Calculated properties

Task: estimate the DFT (LDA) result for YRu3B2 (P6/mmm).
Answer: formation energy -0.46 eV/atom

Task: estimate the DFT-PBEsol result for AuAgCe2Si2 (No. 156) (uniaxially strained by -1.5% along [1-100]).
Answer: volume per atom 21.1 Å³/atom

Q: What does DFT-PBEsol give for Co3Fe5Ti (No. 44) (remark: doubtful)?
A: The DOS near EF (about ±0.2 eV) is 0.697 states/eV per atom, the spin polarisation near the Fermi level is -49.75 % and the highest spin moment of any atom is 2.448 μB.

Q: What does DFT-PBEsol give for In2PdPtLa (No. 129)?
A: The formation energy is -0.71 eV/atom.

Task: estimate the PET-OMat-S (machine-learned potential) result for TaNa3SeTe3 (No. 160).
Answer: Voigt–Reuss–Hill shear modulus 4.41 GPa, isotropic Young's modulus in the Voigt–Reuss–Hill (VRH) scheme 12.14 GPa, elastic tensor component C11 21.62 GPa, elastic tensor component C12 14.13 GPa, elastic tensor component C13 11.61 GPa and elastic tensor component C33 29.32 GPa

Task: estimate the PET-OMat-S (machine-learned potential) result for V2NiCoSb4 (No. 162).
Answer: Voigt–Reuss–Hill shear modulus 52.62 GPa, isotropic Young's modulus in the Voigt–Reuss–Hill (VRH) scheme 137.6 GPa, highest zone-center phonon frequency of the computed cell 270.5 1/cm, energy relative to the P-3m1 ordering -2.878 meV/atom, νH 0.308 and longitudinal wave speed cL in a polycrystal 4.880 km s⁻¹

Q: What does rev-vdW-DF2 give for Ga5Al3TeSe7 (P3m1) (at 3 GPa)?
A: The calculated direct gap Eg,dir is 0.579 eV.

Task: estimate the DFT (r2SCAN) result for CdK2SiS4 (No. 121).
Answer: hole conductivity effective mass (directional harmonic mean) 1.530 m_e

Task: estimate the MACE-MPA-0 (machine-learned potential) result for Al2InGa5As7Sb (Pm) (-0.5% uniaxial strain along [001]).
Answer: E_strain 0.183 meV/atom and uniaxial stress (tension positive) -0.469 GPa

Q: What does DFT (r2SCAN) give for TlPd6Sb (No. 123)?
A: The volume per atom is 16.4 Å³/atom.

Q: What does DFT (r2SCAN) give for Zn3Mg3S4Te2 (No. 156)?
A: The formation energy is -1.01 eV/atom.

Task: estimate the SevenNet-0 (machine-learned potential) result for SnLi2Te3 (No. 8) (Imm2-type ordering).
Answer: volume per atom 32.6 Å³/atom

Task: estimate the PET-OMat-S (machine-learned potential) result for TiFe3Ga2 (P4/mmm).
Answer: Voigt–Reuss–Hill shear modulus 72.75 GPa, isotropic Young's modulus in the Voigt–Reuss–Hill (VRH) scheme 186.0 GPa, elastic tensor component C11 203.0 GPa, elastic tensor component C12 98.53 GPa, elastic tensor component C13 107.7 GPa and elastic tensor component C33 228.4 GPa

Task: estimate the DFT (r2SCAN) result for SnNiCo2 (No. 123).
Answer: magnetic moment 0.83 Bohr magnetons per atom

Task: estimate the vdW-DF result for Cu2CoAl2 (No. 139).
Answer: magnetic moment 0.07 Bohr magnetons per atom

Task: estimate the PET-OMat-S (machine-learned potential) result for CsRbCd2SbP (P-3m1).
Answer: volume per atom 36.9 Å³/atom

Q: What does DFT-PBEsol give for LaSeH (No. 187)?
A: The hole conductivity effective mass (directional harmonic mean) is 0.371 m_e, the Voigt–Reuss–Hill shear modulus is 52.26 GPa, the isotropic Young's modulus in the Voigt–Reuss–Hill (VRH) scheme is 128.4 GPa, the elastic tensor component C11 is 151.4 GPa and the elastic tensor component C12 is 51.41 GPa.

Q: What does DFT-PBEsol give for an isolated sheet of Hf3S4Se2?
A: The avg. NN distance rNN is 2.547 Å, the distance between the outermost atomic planes is 3.235 Å, the lattice parameter a is 3.629 Å and the average Hf-site bond length (6 nearest neighbors) is 2.569 Å.

Q: What does mBEEF give for Fe2WCSn (P4/mmm)?
A: The magnetic moment is 0.77 Bohr magnetons per atom.

Q: What does DFT (r2SCAN) give for ordered Y2Se0.5Te2.5 (No. 12) ((010) plane strained biaxially by +1.2%)?
A: The distance from selenium to the furthest atom in its first coordination sphere is 3.151 Å and the perpendicular strain ε⊥ along the (010) normal is -0.568 %.

Task: estimate the DFT (r2SCAN) result for MnCoGe (P63/mmc) (remark: doubtful).
Answer: volume per atom 12.7 Å³/atom

Task: estimate the hybrid DFT (HSE06) result for distrontium stannate (No. 138) (uniaxially strained by -0.5% along [001]).
Answer: calculated direct gap Eg,dir 4.629 eV, 50th-percentile optical transition energy 10.93 eV, E_strain 0.196 meV/atom and uniaxial stress (tension positive) -0.755 GPa
Measurements on unstrained Sr2SnO4 (Cmce) find an optical gap of 4.6 eV (roughly, at an unstated temperature, by optical absorption).

Task: estimate the HSE06+D3 result for GaTlSSe (No. 156) (uniaxially strained by +0.75% along [1-100]).
Answer: lattice parameter a 3.852 Å, unit cell dimension c 8.211 Å, ρ 6.091 g/cm^3, avg. NN distance rNN 2.518 Å, shortest Se–neighbor distance in the first coordination shell 2.651 Å and distance from selenium to the furthest atom in its first coordination sphere 2.654 Å

Q: What does MN15-L give for InNa5F8 (No. 166)?
A: The calculated direct gap Eg,dir is 4.482 eV.

Q: What does PET-OMat-S (machine-learned potential) give for Al4CuAg2Ni (No. 156)?
A: The formation energy is -0.19 eV/atom.

Q: What does HSE06+D3(BJ) give for C12H12CrO6 (No. 146)?
A: The lowest ω_opt(Γ) (< 0 if imaginary) is 61.97 1/cm.

Task: estimate the rev-vdW-DF2 result for LiNiI4 (P2/m).
Answer: magnetic moment 0.15 Bohr magnetons per atom

Q: What does DFT (LDA) give for hexagonal tungsten monocarbide (No. 187) (uniaxially strained by +3% along [11-20])?
A: The volume per atom is 10.3 Å³/atom.
As measured, unstrained WC (P-6m2) has a volume of 10.32 Å³/atom (diffraction).

Q: What does DFT (r2SCAN) give for manganous fluoride (No. 139)?
A: The highest spin moment of any atom is 4.389 μB.
Experimentally, MnF2 (rutile, P42/mnm) has an ordered moment of 5 μB (for Mn).

Task: estimate the DFT-PBEsol result for CuLaBaS3 (No. 63).
Answer: volume per atom 24.1 Å³/atom

Q: What does HSE12 give for Bi2Si3O9 (No. 176)?
A: The calculated band-gap energy is 5.59 eV.

Q: What does DFT (r2SCAN) give for Ni2Fe5Mn (No. 47)?
A: The volume per atom is 11.8 Å³/atom.